TiNb2HfC4 [#12] by SevenNet-l3i5 (machine-learned potential) → E_form -0.76 eV/atom
Si5C3Ge2 [#156], neutral Si on the C site (Si_C) (site 2 of 3), 30-atom cell, chemical potentials of the pure elements by PBE → defect formation enthalpy ΔHf 1.11 eV
SrHfO3 [Cmcm], N substituting for O (site 3 of 3), 8.33% N by r²SCAN → net spin magnetization integrated over the cell 0.999 μ_B
MoZrS4 [#187], Cl substitutional on S (Cl_S) (next to 3 Zr), doped at 1 in 16, biaxially strained by -1.6% in the (0001) plane by LDA (remark: doubtful: it includes the strain energy of another functional's geometry) → substitutional energy -1.08 eV
InGaS2 [R3m] by LDA → hole effective mass (harmonic mean over directions) 0.266 m_e
Al3NO3 [R-3m] by PBE+D3(BJ) → computed max. energy gap near EF 4.226 eV, computed ε(lowest unoccupied) − ε(highest occupied) 4.226 eV
MoGeSi(110) [#107], 7.0 Å slab by PBEsol → electron work function 4.19 eV
GaInS3 [#12] by HSE06@PBE → computed smallest direct gap 1.798 eV [measured: GaInS3 (P61): band gap = 2.73 eV (imaging spectroscopic ellipsometry)]
FeCo2NiB2 [Fmm2], (110) surface, 5.4 Å film by PBEsol → magnetic moment per atom 0.80 μB per atom
In3PSb2(11-20) [#156], 6.8 Å slab by PBE+D3 → VBM depth below vacuum 4.78 eV
NaKSe [#216], P substitutional on Se (P_Se), 1 out of 8 by revPBE+D3(BJ) → net spin magnetization integrated over the cell 1 μ_B, largest on-site spin moment 0.317 μ_B
Pd2YSb2(100) [#129], 6.7 Å slab by r2SCAN+rVV10 → electron work function 3.98 eV